Computed values

monoclinic Cr₉Li₂Si₁₆ in C2, pair in the middle configuration / DFT (PBEsol) (remark: doubtful) / defect–defect interaction energy (negative if attractive) 0.422 eV
tetragonal Ba₂Ag₆As₅(101) in I4/mmm, 13.4 Å thick / BEEF-vdW / D(E) averaged from about 0.2 eV below to about 0.2 eV above EF 0.379 states/eV per atom
NbReS2Te2 in Imm2, neutral S vacancy (next to 2 Nb and 1 Re), 36-atom cell, from the pure elements / DFT (PBEsol) / formation energy E_f 3.7 eV
orthorhombic Sn₂Te₃ in Pnma, free-standing 2D crystal, number of layers: 1 / HSE06 hybrid DFT / calculated direct gap Eg,dir 0.540 eV
rhombohedral ScHI₂ in R3m / HISS+SOC / hole effective mass (harmonic mean over directions) 1.458 m₀
cubic MgScNiCu(110) in F4̄3m, 4.4 Å thick / r2SCAN meta-GGA / WF 3.4 eV
Ti₂GaC MAX phase in P6₃/mmc, Ru_{Ti} center, 1 in every 16 substituted / DFT (PBEsol) / substitution energy E_sub 1.5 eV
monoclinic MgZn₃S₄(010) in Cm, 5.8 Å thick / HISS / ionization potential 7.2 eV
trigonal Mg₃Y₃Zn₂Al in P31m, V_{Zn}[0] center, relative to the pure elements, supercell of 27 atoms / PET-OMAD-S (machine-learned potential) (remark: doubtful: it relaxed to a cell whose proportions differ from the given one's by over 8%) / formation energy E_f 1.4 eV
L10 AuCu, Ag_{Au} center, 1 in every 16 substituted / DFT (PBEsol) / substitution energy E_sub 0.2 eV
orthorhombic LaZn₂GeN in Cmcm / PET-OMAD-S (machine-learned potential) / formation enthalpy -0.6 eV atom⁻¹
monoclinic LiRuBi₂O₆ in P2₁/c, V_{O}[0] center (4-fold site), relative to the pure elements, supercell of 40 atoms / DFT (PBEsol) (remark: not the ground state) / formation energy E_f 2.9 eV
tetragonal Ti₂Ir(100) in I4/mmm, 6.1 Å thick / r2SCAN meta-GGA / γ_surf 2.8 J/m²
orthorhombic Ga₃AlP₂As₂ in Amm2, Mg_{Al} center, 1 in every 4 substituted / r2SCAN meta-GGA / cell length a 3.946 Å / unit cell dimension b 7.884 Å / c-axis length 11.18 Å / ⟨dNN⟩ (dopant site, 4-fold coordination) 2.506 Å / relative change in volume per atom 0.986 %
monoclinic Al₂B₄As₃PSb₂ in Cm / HSE06 hybrid DFT / average P nearest-neighbor distance 1.979 Å / average As nearest-neighbor distance 2.164 Å
orthorhombic AgCu₅(110) in Amm2, 5.5 Å thick / HSE06 hybrid DFT / WF 4.3 eV
cubic thallous chloride in Fm3̄m / DFT (PBEsol) / average volume per atom 32 Å^3/atom [experiment: TlCl (Pm-3m): volume 29.68 Å³/atom (diffraction)]
rhombohedral LiSc₂NbO₆ in R3, Co_{Li} center, 1 in every 4 substituted / HSE06 hybrid DFT / cell length a 5.273 Å / c-axis length 14.39 Å / ⟨dNN⟩ (dopant site, 3-fold coordination) 2.202 Å / relative change in volume per atom -0.103 %
orthorhombic TiRh₆Al₅ in Cmmm / r2SCAN-L / D(E) averaged from about 0.4 eV below to about 0.4 eV above EF 0.495 states/eV per atom
CaAu2GaGe in P4/nmm / v2-sregTM / calculated band gap 0.0 eV
zinc-blende SiGe, Ni_{Si} center, 1 in every 27 substituted / r2SCAN meta-GGA (remark: doubtful) / M_tot per cell 0.250 Bohr magnetons / maximum local spin moment 0.094 Bohr magnetons
monoclinic Cs₅KH₄F₂ in C2/m / PET-MAD-S 1.6 (machine-learned potential) / bulk modulus K 13 GPa
tetragonal InAl₃As₄ in P4̄m2, V_{Al}[0] center (site 1 of 3), relative to the pure elements, supercell of 32 atoms / DFT (PBEsol) / formation energy E_f 3.6 eV
RbCuF3 in I4/mcm, (100) surface, 8.8 Å film / r2SCAN meta-GGA / γ_surf 0.4 J/m²
tetragonal WFePt₂(110) in P4/mmm, 3.8 Å thick / MACE-MPA-0 (machine-learned potential) / γ_surf 2.3 J/m²
tetragonal Ag₃CuAl₃ in I4mm, Pb_{Ag} center (next to 4 Ag, 5 Al and 4 Cu), 1 in every 15 substituted / r2SCAN meta-GGA / substitution energy E_sub 1.6 eV
orthorhombic CaMg₂S₃ in Immm, V_{Mg}[0] center, supercell size: 30 atoms / r2SCAN meta-GGA (remark: doubtful: the moment doesn't fit the electron count, so bands are partly filled on this k-mesh) / M_tot per cell 1.482 Bohr magnetons / maximum local spin moment 0.229 Bohr magnetons
Ba2NiO4 in I4/mmm / DFT (PBEsol) / formation enthalpy -1.9 eV atom⁻¹
orthorhombic barium cobaltate(100) in Cmcm, 5.7 Å thick / DFT (PBEsol) / total magnetic moment per atom 0.4 Bohr magnetons per atom
orthorhombic Cs₂Sb in Pnma, V_{Sb}[0] center (11-fold site), supercell size: 48 atoms / r2SCAN meta-GGA / M_tot per cell 0.990 Bohr magnetons
cubic SiSn(001) in I2₁3, H-terminated 10.7 Å slab / r2SCAN+SOC / D(E) averaged from about 0.2 eV below to about 0.2 eV above EF 0.094 states/eV per atom
B-vanadia, Ge_{V} center, 1 in every 8 substituted / r2SCAN+rVV10 / calculated largest energy gap near the Fermi level 1.828 eV / calculated E_gap (HOMO-LUMO) 0.000 eV [experiment: undoped V2O5 (Pmmn): band gap 2.17 eV]